Calculated properties

2H-WTe2 was studied in vdW-DF-C09, where its atomic volume equals 24.8 Å^3/atom. Within PET-MAD-S 1.6 (machine-learned potential), Ti3NbAl2N2 (P3m1, no. 156) is found to have a formation energy of -1.19 eV/atom. Within DFT-r2SCAN, a sheet of CuCl2 (-2.4% uniaxial strain in its plane, at right angles to a shortest lattice vector) (remark: doubtful: the run may have ended in a false, metastable or unconverged electronic or spin state) is found to have a D(E) averaged from about 0.2 eV below to about 0.2 eV above E_F of 1.125 states/eV per atom. Within DFT-HSE06, Li4Sr4Bi3Sb (I4mm) (-0.75% uniaxial strain along [100]) is found to have a calculated E_g^dir of 1.192 eV, a m_h* (harmonic average over directions) of 0.212 mₑ, a strain energy E_s of 0.310 meV atom⁻¹ and a uniaxial normal stress (compression negative) of -0.463 GPa. BeMn3Te4 (P-4m2, no. 115) was studied in DFT-HSE06, where its calculated energy gap equals 2.45 eV. MgAl2Se2Te2 (C2, no. 5) was studied in PET-MAD-S 1.6 (machine-learned potential), where its isotropic shear modulus μ (Hill approximation) equals 19.15 GPa, its VRH Young's modulus equals 48.38 GPa, its Poisson's ratio (Hill) equals 0.263, its longitudinal wave velocity of the polycrystalline aggregate equals 3.854 km/s, its speed of sound (shear waves, polycrystal) equals 2.185 km/s and its elastic Debye temperature θ_D equals 235.3 K. Cs2NaInCl6 (Fm-3m, no. 225) was studied in mTASK, where its calculated E_g^dir equals 5.310 eV. Experiment gives it an optical gap of 4.9 eV (powder, UV-vis absorption). Mg3ZnS3Te (Pm, no. 6) was studied in TASK, where its calculated E_g^dir equals 4.111 eV. Within DFT-HSE06, Ag2YAsO4 (P2/m, no. 10) (in the unit cell of Na2YAsO4) (remark: doubtful) is found to have a calculated E_g^dir of 1.558 eV. Within DFT-HSE06, In5AlP4Sb2 (Pmm2, no. 25) is found to have a calculated energy gap of 0.78 eV. Within TASK, PAt3 (R-3, no. 148) (biaxially strained by -0.75% in the (0001) plane) is found to have a m_h* (harmonic average over directions) of 0.771 mₑ. Hg5SnSe4Te2 (Pmm2) was studied in MS-B86bl (remark: doubtful: it includes the strain energy of another functional's geometry), where its formation energy equals 0.07 eV/atom.